Simulation summary

| Compound | Space group | Case | Theory | Result | measured |
|---|---|---|---|---|---|
| SbSeI | Pnma | - | PBE+D3(BJ) | a 8.629 angstrom; b-axis length 4.109 angstrom; c 10.39 angstrom; crystallographic density Dx 5.905 g/cm^3; average nearest-neighbor distance 2.819 angstrom; shortest Sb–X distance (X in the first shell) 2.652 angstrom | a = 8.698, b = 4.127, c = 10.412 Å (diffraction, on the paper's own axes), density = 5.88 g/cm³ (298 K, X-ray) |
| Pb3Ge2Si | P3m1 | - | GGA-PBE | a 4.516 angstrom; c 11.08 angstrom; crystallographic density Dx 6.745 g/cm^3; average nearest-neighbor distance 2.755 angstrom; shortest Ge–X distance (X in the first shell) 2.775 angstrom; first-shell Ge bond distance (max.) 2.793 angstrom | - |
| rhombohedral GaAlO₃ | R3c | under uniaxial strain of +3% in the [0001] direction | GGA-PBEsol | a 4.862 angstrom; c 13.60 angstrom; crystallographic density Dx 5.179 g/cm^3; average nearest-neighbor distance 1.893 angstrom; shortest Ga–X distance (X in the first shell) 1.923 angstrom; first-shell Ga bond distance (max.) 2.103 angstrom | - |
| D03 Fe₃Ni | - | external pressure of 6 GPa | GGA-PBEsol | a 5.570 angstrom; crystallographic density Dx 8.697 g/cm^3; average nearest-neighbor distance 2.412 angstrom; shortest Ni–X distance (X in the first shell) 2.412 angstrom; first-shell Ni bond distance (max.) 2.412 angstrom; volumetric change -2.691 % | - |
| rhombohedral LaLuAl₂O₆ | R3 | (0001) in-plane biaxial strain of -0.5% | GGA-PBE | a 5.306 angstrom; c 13.17 angstrom; crystallographic density Dx 7.198 g/cm^3; average nearest-neighbor distance 1.982 angstrom; shortest Al–X distance (X in the first shell) 1.894 angstrom; first-shell Al bond distance (max.) 1.951 angstrom | - |
| rhombohedral YCrO₃ | R-3c | - | GGA-PBE | a 5.470 angstrom; c 12.83 angstrom; crystallographic density Dx 5.662 g/cm^3; average nearest-neighbor distance 2.024 angstrom; shortest Y–X distance (X in the first shell) 2.222 angstrom; first-shell Y bond distance (max.) 2.222 angstrom | YCrO3 (Pnma): density = 5780 kg/m³ |
| monoclinic Ta₂PAsO₁₀ | Pm | external pressure of 10 GPa | GGA-PBE | a 3.867 angstrom; b-axis length 3.590 angstrom; c 11.97 angstrom; crystallographic density Dx 6.274 g/cm^3; average nearest-neighbor distance 1.748 angstrom; average of the 6 shortest interatomic distances from the P site 1.824 angstrom | - |
| monoclinic Ga₄AlAs₅ | Cm | under uniaxial strain of +2% in the [010] direction | GGA-PBE | a 13.48 angstrom; b-axis length 4.162 angstrom; c 9.943 angstrom; crystallographic density Dx 4.676 g/cm^3; average nearest-neighbor distance 2.494 angstrom; shortest Al–X distance (X in the first shell) 2.484 angstrom | - |
| triclinic ZrTi₃O₈ | P1 | (001) in-plane biaxial strain of -1% | GGA-PBE | a 3.843 angstrom; b-axis length 5.621 angstrom; c 7.772 angstrom; crystallographic density Dx 4.066 g/cm^3; average nearest-neighbor distance 1.931 angstrom; shortest O–X distance (X in the first shell) 1.875 angstrom | - |
| monoclinic Mn₂PBr | Cm | under uniaxial strain of +2% in the [100] direction | GGA-PBE | a 6.930 angstrom; b-axis length 3.600 angstrom; c 6.466 angstrom; crystallographic density Dx 4.561 g/cm^3; average nearest-neighbor distance 2.410 angstrom; shortest P–X distance (X in the first shell) 2.344 angstrom | - |
| CsPbI2Br perovskite | P4/mmm | - | r²SCAN | a 6.364 angstrom; c 5.928 angstrom; crystallographic density Dx 4.660 g/cm^3; average nearest-neighbor distance 3.328 angstrom | - |
| B2 AgCd | - | - | GGA-PBE | a 3.392 angstrom; crystallographic density Dx 9.373 g/cm^3; average nearest-neighbor distance 2.938 angstrom | a = 3.325 Å (B2 (CsCl type)) |
| hexagonal Y₂InGaO₆ | P-6m2 | (0001) in-plane biaxial strain of +1% | GGA-PBEsol | a 3.626 angstrom; c 11.67 angstrom; crystallographic density Dx 5.727 g/cm^3; average nearest-neighbor distance 2.062 angstrom; shortest Y–X distance (X in the first shell) 2.284 angstrom; first-shell Y bond distance (max.) 2.304 angstrom | - |
| trigonal CoB₂O₄F | P3₂ | - | PBE+U | a 6.767 angstrom; c 6.251 angstrom | - |
| PtNiGeSi | P21/m | +1% uniaxial strain along [100] | GGA-PBE | a 5.430 angstrom; b-axis length 3.556 angstrom; c 6.078 angstrom; crystallographic density Dx 10.03 g/cm^3; average nearest-neighbor distance 2.389 angstrom; shortest Ge–X distance (X in the first shell) 2.384 angstrom | - |
| trigonal CoAl | P3m1 | - | GGA-PBEsol | a 2.680 angstrom; c 8.025 angstrom; crystallographic density Dx 5.715 g/cm^3; average nearest-neighbor distance 2.430 angstrom | CoAl (Pm-3m): density = 6.07 g/cm³ (pycnometric) |